First-principles data

1. hcp Os: DFT (r2SCAN) volume 14.0 Å^3/atom [expt.: volume 13.99 Å³/atom (diffraction)]
2. half-Heusler PtSbSc in F-43m: DFT (PBEsol) calculated smallest valence-to-conduction band gap at the same k-point 0.886 eV
3. LiNbO2 in P63/mmc: DFT (PBEsol) (remark: doubtful) conduction-band effective mass 1.68 mₑ
4. Mo<sub>3</sub>S<sub>6</sub>Se<sub>2</sub>Ta in Pm, under biaxial strain of +2% in the (001) plane: BLYP DOS within ~0.4 eV of E<sub>F</sub> 0.249 states/eV per atom
5. GeSe<sub>4</sub>Sn<sub>3</sub> in Imma: DFT (r2SCAN) E<sub>form</sub> -0.33 eV atom⁻¹
6. C<sub>6</sub>PbSi<sub>5</sub> in P31m: DFT (r2SCAN) volume 11.4 Å^3/atom
7. NaCl-type NdS: DFT (PBE) total magnetic moment per atom 1.82 μB per atom
8. trigonal Te in P3121: DFT-LDA volume 31.1 Å^3/atom [expt.: volume 33.77 Å³/atom (diffraction)]
9. spinel Cr<sub>2</sub>NiO<sub>4</sub> in Fd-3m, -0.75% [001] uniaxial strain: DFT (PBEsol) volume 9.9 Å^3/atom [expt.: unstrained Cr2NiO4 (Fd-3m): volume 10.24 Å³/atom (302 K, diffraction)]
10. AlGa<sub>2</sub>InO<sub>6</sub> in P-3m1: vdW-DF directionally averaged hole effective mass (harmonic mean) 1.902 mₑ
11. Al<sub>3</sub>As<sub>2</sub>GaSb<sub>2</sub> in Fmm2, under biaxial strain of +1.6% in the (001) plane: LAK directionally averaged hole effective mass (harmonic mean) 0.188 mₑ
12. GeMg<sub>4</sub>O<sub>8</sub>Si in P3m1, +0.8% [0001] uniaxial strain: DFT (PBEsol) calculated smallest valence-to-conduction band gap at the same k-point 3.852 eV
13. GaInMg<sub>3</sub>O<sub>6</sub> in R3m, -1.5% [0001] uniaxial strain: DFT (PBEsol) energy difference ΔE with respect to the unstrained lattice 1.503 meV/atom, uniaxial stress (+ tensile, − compressive) -2.539 GPa
14. Ba<sub>2</sub>IN in R-3m: DFT (PBE) volume 32.6 Å^3/atom
15. CaHf<sub>2</sub>O<sub>6</sub>Sr in P4/mmm: LAK (remark: doubtful: it includes the strain energy of another functional's geometry) E<sub>form</sub> -3.66 eV atom⁻¹
16. Cd<sub>3</sub>Hg<sub>2</sub>S<sub>3</sub>Se<sub>2</sub> in R3m, under biaxial strain of -1% in the (0001) plane: Stillinger-Weber (force field) (remark: without LO-TO splitting) maximum zone-center phonon frequency (no LO-TO splitting) 372 1/cm